DFT results

Calculations on Au [Im-3m] with DFT (PBE) yield an atomic volume of 18.0 Å³ per atom. As measured, Au (Fm-3m) has a volume of 16.96 Å³/atom (diffraction). With BKS (force field), we obtain for SiO2 [I41/amd] an atomic volume of 8.2 Å³ per atom. When SiO2 (P3121) is measured, the volume is 12.62 Å³/atom (diffraction). Calculations on tetragonal RbO4I [I4_1/a] with DFT (PBE) yield a lowest optical phonon frequency at Γ (imaginary shown as negative) of 48.68 cm-1, an average high-frequency dielectric constant of 2.569, a direction-averaged n(0) of 1.603 and a linear birefringence (e-ray index minus o-ray index) of 0.024. As measured, it has a refractive index of 1.621 (powder, at 589 nm, along c, grain immersion in white light). With PET-OMAD-S (machine-learned potential), we obtain for Tl2TaNbS5O [Pmmm] (at 3 GPa) an atomic volume of 20.1 Å³ per atom. Calculations on Mo4S4Se3Te [P3m1] with GFN1-xTB (tight binding) (remark: doubtful: it relaxed to a cell whose proportions differ from the given one's by over 8%) yield a calculated direct gap E_g,dir of 0.360 eV. Calculations on Ag5CdSn2 [Pmm2] (-1% uniaxial strain along [100]) with vdW-DF-cx yield an atomic volume of 18.9 Å³ per atom. Calculations on trigonal WMnSb2 [P-3m1] with DFT (PBEsol) yield a net spin moment of 0.90 μB/atom. With MEAM (force field), we obtain for orthorhombic NiCo8Fe2Mn [Cmm2] (-2.4% biaxial strain parallel to (001)) an E_strained − E_unstrained of 10.12 meV atom⁻¹ and a mean biaxial stress (tension positive) of -6.225 GPa. With DFT-LDA, we obtain for monoclinic ZrHf2GeO8 [Cm] an average electron effective mass of 0.98 mₑ. With MACE-MPA-0 (machine-learned potential), we obtain for cubic Rh4PdNiS8 [F-43m] (remark: without LO-TO splitting) a highest Γ-point phonon frequency of 330 cm-1. Calculations on monoclinic AlIn2ScO6 [Cm] (+2% biaxial strain parallel to (010)) with DFT-LDA (remark: doubtful) yield an E_strained − E_unstrained of 9.617 meV atom⁻¹. With DFT (PBEsol), we obtain for monoclinic MgSiO3 [Cm] (at 2.5 GPa) a calculated VBM–CBM gap of 1.76 eV. Experimentally, MgSiO3 (enstatite, Pbca) at ambient pressure has a band gap of 8.8 eV (300 K, normal-incidence specular reflectance). Calculations on trigonal ordered Cd0.5Hg0.5S0.75Se0.25 [P3m1] with r2SCAN meta-GGA yield a lowest optical phonon frequency at Γ (imaginary shown as negative) of 20.58 cm-1. With DFT (PBE), we obtain for orthorhombic Ru2NbTi [Pmma] (-1% biaxial strain parallel to (001)) a first-shell Ru bond distance (max.) of 3.086 Å and an ε_⊥ (normal to the (001) plane) of 1.038 %. Calculations on tetragonal RuZrPb2O6 [P4mm] (at 8 GPa) with revTPSS yield a density of electronic states g(E) within roughly 0.2 eV on either side of the Fermi level of 0.440 states/eV per atom. With HSE06@PBE, we obtain for LuAlO3 [P63/mmc] a calculated direct gap E_g,dir of 5.857 eV. With PET-OMat-S (machine-learned potential), we obtain for Pb4C3Ge [P-4m2] (at 4 GPa) an atomic volume of 21.2 Å³ per atom. With GFN1-xTB (tight binding), we obtain for 3R-MoSSe [R3m] (-3% biaxial strain parallel to (0001)) (remark: doubtful: it relaxed to a cell whose proportions differ from the given one's by over 8%) a lowest optical phonon frequency at Γ (imaginary shown as negative) of 174.6 cm-1. Calculations on tetragonal Ni6SbTe2 [I4mm] with optB88-vdW yield a density of electronic states g(E) within roughly 0.2 eV on either side of the Fermi level of 0.735 states/eV per atom. With optB86b-vdW, we obtain for trigonal LuCdKH6 [P3m1] a calculated direct gap E_g,dir of 1.492 eV. With PBEsol+D3(BJ), we obtain for trigonal Mg2SrAs2 [P-3m1] a calculated direct gap E_g,dir of 1.391 eV. With DFT (PBE), we obtain for trigonal TiLaSbO6 [P312] (remark: without LO-TO splitting) a highest Γ-point phonon frequency of 644 cm-1. With DFT (PBEsol), we obtain for β-Sn3N4 [P63/m] a formation enthalpy of 0.19 eV atom⁻¹. With PBE+SOC, we obtain for a two-dimensional (2D) nanosheet of SnZrSe4 (using the ZrTiSe4 cell parameters) a density of electronic states g(E) within roughly 0.2 eV on either side of the Fermi level of 0.180 states/eV per atom. Calculations on calcite-type SrCO3 [R-3c] (uniaxially strained by +3% along [1-100]) with SevenNet-l3i5+D3(BJ) (machine-learned potential) yield an atomic volume of 14.6 Å³ per atom. Measurements on unstrained SrCO3 (Pnma) find a volume of 12.76 Å³/atom (diffraction). Calculations on rock-salt SiC (uniaxially strained by +3.6% along [111]) with PBE+D3(BJ) (remark: without LO-TO splitting) yield a highest Γ-point phonon frequency of 382 cm-1. When unstrained SiC (3-layer polytype, F-43m) is measured, the highest zone-centre phonon is 795 cm⁻¹ (Raman). Calculations on Mg2LaNi9 [R-3m] with DFT (PBE) (remark: doubtful) yield a largest atomic spin magnetic moment of 0.006 Bohr magnetons and a degree of spin polarisation around E_F of -18.90 %. With PET-OMAD-S (machine-learned potential), we obtain for rhombohedral Sr4Cs [R-3m] a formation enthalpy of 0.06 eV atom⁻¹. With MACE-MPA-0 (machine-learned potential), we obtain for MgHgZn2O4 [P3m1] an elastic tensor component C44 of 5.39 GPa, a polycrystalline Poisson's ratio ν (Hill average) of 0.422, an aggregate compressional wave velocity V_P of 4.436 km/s, a v_t (polycrystal) of 1.625 km/s and a Debye temperature from elastic constants of 229.9 K. With MACE-MPA-0 (machine-learned potential), we obtain for monoclinic LuY2LaO6 [Cm] (-0.75% biaxial strain parallel to (100)) an atomic volume of 14.5 Å³ per atom. Calculations on rock-salt AlN (-1.5% biaxial strain parallel to (110)) with r2SCAN meta-GGA yield an E_strained − E_unstrained of 8.953 meV atom⁻¹ and a mean biaxial stress (tension positive) of -11.37 GPa. With RPBE, we obtain for FeCoPt [Imm2] (+2% uniaxial strain along [010]) a net spin moment of 1.61 μB/atom.